Simulation summary

When Ba2LaTaO6 in R-3 is calculated with RPBE, the atomic volume is 17.0 Å3/atom.
We ran PW91 on Hf2TiC3 in P-3m1 and found that its electronic DOS in a window of about ±0.2 eV centered on the Fermi energy is 0.146 states/eV per atom.
When rock-salt AgCl in Fm-3m (uniaxially strained by +3% along [001], zero transverse strain) is calculated with LDA, the energy relative to the unstrained structure is 4.647 meV/atom and the tension-positive uniaxial stress is 2.379 GPa.
We ran vdW-DF-C09 on tetragonal LiH2N in P42/ncm and found that its atomic volume is 7.1 Å3/atom. As measured, LiH2N (I-4) has a volume of 8.15 Å³/atom (diffraction).